Computed values

HfIn2Ga (I-4m2) by HSE => stiffness matrix element C13 49.88 GPa, stiffness matrix element C33 156.5 GPa, stiffness matrix element C44 48.87 GPa, ν_VRH 0.266, aggregate compressional wave velocity V_P 4.040 km/s, transverse sound velocity v_t of the polycrystalline aggregate 2.280 km/s
TiTaSb (I4/mmm) by PET-MAD-S 1.6 (machine-learned potential) => lowest ω_opt(Γ) (< 0 if imaginary) 88.02 1/cm
Ba2LaRuO6 (R-3), uniaxially strained by -1% along [0001] by TASK (remark: not the ground state) => maximum local spin moment 2.171 μB; vs measured: unstrained Ba2LaRuO6 (P-1): ordered moment 1.96 μB (powder, for Ru, neutron diffraction)
ZnSnBi2 (I-42d), uniaxially strained by -1.5% along [001] by r²SCAN+SOC => computed band-gap energy 0.00 eV